Calculated properties

| formula | space group | case | experiment | method | remark | result |
|---|---|---|---|---|---|---|
| CuPd6Ba2P | #166 | - | - | r2SCAN | - | lattice parameter a 6.831 Å; lattice parameter c 15.29 Å |
| shandite-type Pb2Pd3Se2 | - | substitutional Ge impurity at the Pb site (6-fold site), 1 of 8 replaced | - | r2SCAN | - | lattice parameter a 6.011 Å; lattice parameter c 14.43 Å; mean dopant–neighbour distance over the 6 closest atoms 2.704 Å; per-atom volume change ΔV/V_0 -1.261 % |
| InPdHf | #157 | - | - | r2SCAN | - | lattice parameter a 7.495 Å; lattice parameter c 3.523 Å |
| Zn5Cd2Te7 | #160 | substitutional Sb impurity at the Cd site (site 1 of 2), 1 of 6 replaced | - | r2SCAN | - | lattice parameter a 4.390 Å; lattice parameter c 76.90 Å; mean dopant–neighbour distance over the 4 closest atoms 3.055 Å; per-atom volume change ΔV/V_0 0.524 % |
| Al2RhRu2Ta | #99 | - | - | r2SCAN | - | lattice parameter a 3.025 Å; lattice parameter c 18.56 Å |
| rock-salt stannous selenide | #225 | substitutional Lu impurity at the Sn site, 1 of 16 replaced | - | r2SCAN | - | lattice parameter a 6.017 Å; mean dopant–neighbour distance over the 6 closest atoms 2.864 Å; per-atom volume change ΔV/V_0 -0.276 % |
| In2GaAl3Sb6 | Pm | - | - | r2SCAN | - | lattice parameter a 7.706 Å; b-axis length 4.451 Å; lattice parameter c 10.90 Å |
| Zn6HgCdTe8 | #8 | - | - | HSE06 | - | lattice parameter a 30.07 Å; b-axis length 4.408 Å; lattice parameter c 7.627 Å |
| In7N2P3As2 | #1 | substitutional Si impurity at the P site (site 1 of 3), 1 of 6 replaced | - | r2SCAN | - | lattice parameter a 4.007 Å; b-axis length 6.974 Å; lattice parameter c 12.12 Å; mean dopant–neighbour distance over the 4 closest atoms 2.536 Å; per-atom volume change ΔV/V_0 0.311 % |
| CdSrRb2As2 | #115 | substitutional Li impurity at the Cd site, 1 of 4 replaced | - | r2SCAN | - | lattice parameter a 4.996 Å; lattice parameter c 8.166 Å; mean dopant–neighbour distance over the 4 closest atoms 3.048 Å; per-atom volume change ΔV/V_0 0.945 % |
| Ta3B2 | #127 | substitutional W impurity at the Ta site (12-fold site), 1 of 18 replaced | - | r2SCAN | - | lattice parameter a 6.170 Å; lattice parameter c 3.283 Å; mean dopant–neighbour distance over the 12 closest atoms 2.694 Å; per-atom volume change ΔV/V_0 -0.570 % |
| Ga2Ca2O5 | #46 | substitutional Co impurity at the Ga site (4-fold site), with 25% cobalt | - | HSE06 | - | lattice parameter a 14.65 Å; b-axis length 5.549 Å; lattice parameter c 5.365 Å; mean dopant–neighbour distance over the 4 closest atoms 1.867 Å; per-atom volume change ΔV/V_0 0.059 % |
| cubic barium metastannate | #221 | substitutional Ag impurity at the Sn site, 1 of 7 replaced | - | r2SCAN | - | lattice parameter a 4.135 Å; mean dopant–neighbour distance over the 6 closest atoms 2.105 Å; per-atom volume change ΔV/V_0 0.242 % |
| Nb2GeO6 | Cc | - | - | HSE06 | - | lattice parameter a 16.84 Å; b-axis length 4.864 Å; lattice parameter c 5.576 Å; lattice angle β of the conventional cell 89.64 deg |
| CuAu5 | - | slab cut parallel to the (100) plane, around 10 Å in thickness | - | PBEsol | - | lattice parameter a 4.073 Å; b-axis length 11.98 Å; mean NN distance 2.742 Å; vertical distance between the top and bottom atoms 7.975 Å |
| Sr2ZnGe2OS6 | P-421m | - | a = 9.432 Å (single crystal, 296 K, single-crystal X-ray diffraction) | r2SCAN | - | lattice parameter a 9.449 Å; lattice parameter c 6.204 Å |
| ordered Sb2S0.5Te2.5 | - | substitutional P impurity at the Te site (site 3 of 3) in a sheet, 1 of 10 replaced | - | PBEsol | - | lattice parameter a 4.114 Å; b-axis length 7.147 Å; vertical distance between the top and bottom atoms 7.290 Å; mean dopant–neighbour distance over the 6 closest atoms 2.865 Å; relative change in area per atom -2.170 % |
| Ti2CaO4 | #63 | substitutional Pb impurity at the Ti site, 1 of 12 replaced | - | r2SCAN | - | lattice parameter a 3.082 Å; b-axis length 9.851 Å; lattice parameter c 10.22 Å; mean dopant–neighbour distance over the 6 closest atoms 2.387 Å; per-atom volume change ΔV/V_0 3.802 % |
| Ga2HgS2Se2 | #1 | substitutional In impurity at the Hg site, 1 of 5 replaced | - | r2SCAN | - | lattice parameter a 5.748 Å; b-axis length 5.787 Å; lattice parameter c 6.579 Å; mean dopant–neighbour distance over the 4 closest atoms 2.622 Å; per-atom volume change ΔV/V_0 1.475 % |
| ordered Hf0.875Ti0.125C | #12 | substitutional Zr impurity at the Hf site (site 4 of 4), 1 of 14 replaced | - | r2SCAN | - | lattice parameter a 11.30 Å; b-axis length 6.524 Å; lattice parameter c 5.647 Å; mean dopant–neighbour distance over the 6 closest atoms 2.319 Å; per-atom volume change ΔV/V_0 0.303 % |
| AlGaIn2P4 | #38 | - | - | r2SCAN | - | lattice parameter a 4.009 Å; b-axis length 8.018 Å; lattice parameter c 11.41 Å |
| Ga3Mn2Ti | - | slab cut parallel to the (100) plane, thickness ≈ 8 Å, indexed as {110} in the underlying tetragonal cell | - | PBEsol | doubtful | lattice parameter a 3.784 Å; b-axis length 11.36 Å; mean NN distance 2.622 Å; vertical distance between the top and bottom atoms 5.954 Å |
| ZnMg5 | #47 | substitutional Ag impurity at the Zn site, 1 of 12 replaced | - | PBEsol | - | lattice parameter a 3.126 Å; b-axis length 3.134 Å; lattice parameter c 12.78 Å; mean dopant–neighbour distance over the 12 closest atoms 2.941 Å; per-atom volume change ΔV/V_0 0.041 % |
| Cs4Au3Ag | Pmm2 | - | - | r2SCAN | - | lattice parameter a 5.002 Å; b-axis length 5.118 Å; lattice parameter c 12.81 Å |
| CuK6Si2O8 | #2 | - | - | HSE06 | - | lattice parameter a 6.238 Å; b-axis length 6.708 Å; lattice parameter c 7.543 Å |
| delafossite silver indium oxide | - | substitutional Pt impurity at the In site, 1 of 7 replaced | - | r2SCAN | - | lattice parameter a 3.274 Å; lattice parameter c 19.09 Å; mean dopant–neighbour distance over the 6 closest atoms 2.041 Å; per-atom volume change ΔV/V_0 -0.297 % |
| MnCa3N3 | #63 | - | - | HSE06 | - | lattice parameter a 8.359 Å; b-axis length 10.21 Å; lattice parameter c 5.004 Å |
| Mo6WNb | #123 | substitutional Mn impurity at the W site, 1 of 4 replaced | - | PBEsol | - | lattice parameter a 4.439 Å; lattice parameter c 6.282 Å; mean dopant–neighbour distance over the 8 closest atoms 2.696 Å; per-atom volume change ΔV/V_0 -0.791 % |
| Zn5Sc4Sr | #123 | - | - | r2SCAN | - | lattice parameter a 3.423 Å; lattice parameter c 17.17 Å; density ρ 4.907 g/cm3; mean NN distance 2.917 Å; shortest interatomic distance d_min 2.826 Å |
| IrMg3Ca2 | #194 | - | - | r2SCAN | - | lattice parameter a 5.922 Å; lattice parameter c 9.184 Å; density ρ 4.111 g/cm3; mean NN distance 2.965 Å; shortest interatomic distance d_min 2.797 Å |
| ZrLa2CaO6 | #146 | - | - | PBEsol | - | lattice parameter a 5.897 Å; lattice parameter c 14.70 Å |
| Zr2LaBaN5 | #123 | - | - | r2SCAN | - | lattice parameter a 4.161 Å; lattice parameter c 8.495 Å; density ρ 5.969 g/cm3; mean NN distance 2.264 Å; average distance d_avg from Zr to the 5 nearest atoms 2.136 Å |